Calculated properties

rev-vdW-DF2 run on ordered CdS0.5Se0.5 (R3m), (11-20) slab, 6.3 Å thin film finished: calculated direct gap Eg,dir = 1.580 eV
HSE06@PBE run on Mg3SSe2 (P-3m1) finished: calculated direct gap Eg,dir = 3.681 eV
HSE06@PBE run on zinc-blende CdSe (F-43m), (110) surface, 10.8 Å film finished: calculated direct gap Eg,dir = 2.031 eV; vs experiment: bulk CdSe (sphalerite, F-43m): band gap = 1.7 eV (300 K, direct)
PBE0@PBE run on HfO2 (Pca21) finished: calculated direct gap Eg,dir = 7.283 eV; vs experiment: HfO2 (monoclinic, P21/c): smallest direct gap = 5.61 eV (powder, 300 K, diffuse reflectance)
LDA run on ZnPS3 (C2/m), sheet, 1 layer finished: calculated direct gap Eg,dir = 2.454 eV
LDA run on BN (P-6m2), nanosheet, 4L finished: calculated direct gap Eg,dir = 4.280 eV; vs experiment: BN (hexagonal (h-BN), P63/mmc): smallest direct gap = 6.45 eV (film, doped, 300 K, photocurrent excitation spectroscopy)
PBEsol run on Pb6S5Se (P-3m1), (10-10) slab, 7.3 Å thin film finished: calculated direct gap Eg,dir = 0.986 eV
HSE06@PBE run on alpha-quartz GeO2 (P3_221) finished: calculated direct gap Eg,dir = 5.102 eV; vs experiment: band gap = 6.6 eV (hexagonal, quartz type)